compound, space group, system, method, remark, mean atomic volume [A^3/atom], experiment
hexagonal RhMgSi, "P-62m, #189", -, DFT (PBEsol), -, 15.0, -
tetragonal Al2GaAs3, "I-4m2, #119", -, GFN1-xTB (tight binding), -, 22.4, -
rhombohedral Cd3MgGe2O8, "R-3m, #166", -, DFT (PBEsol), -, 11.9, -
NiAs-type AlAs, P63/mmc, +2% uniaxial strain along [0001], AM05, -, 18.1, unstrained AlAs (F-43m): volume 22.67 Å³/atom (diffraction)
trigonal MnBaCs2Br6, "P-3m1, #164", -, HSE06 hybrid DFT, -, 43.2, -
Zr5NbAu2, P-4m2, -, r2SCAN meta-GGA, -, 20.3, -
ScGa2AlN4, P2/m, -, r2SCAN meta-GGA, -, 9.7, -
rhombohedral SnPb4Se5, "R-3m, #166", -, r2SCAN meta-GGA, -, 29.0, -
orthorhombic PdTa2Si2, "Immm, #71", -, r2SCAN meta-GGA, -, 15.0, -
tetragonal Bi2O2Se, "I4/mmm, #139", -, MACE-MPA-0 (machine-learned potential), -, 19.1, volume 18.49 Å³/atom (diffraction)
trigonal Al3Ru2, "P-3m1, #164", -, DFT (PBEsol), -, 15.2, -
stannite-type SnCdCu2Te4, -, -, r2SCAN meta-GGA, -, 30.2, -
hexagonal AlAuTi, "P63/mmc, #194", -, EAM (force field), doubtful: it relaxed to a cell whose proportions differ from the given one's by over 8%, 17.9, -
Mo3S5Te, Cm, -, rVV10, -, 19.9, -
orthorhombic TlRb2I3, "Immm, #71", -0.75% (001) biaxial strain, DFT-LDA, -, 42.2, -
orthorhombic RuWV4, "Cmmm, #65", -, HSE06 hybrid DFT, -, 13.4, -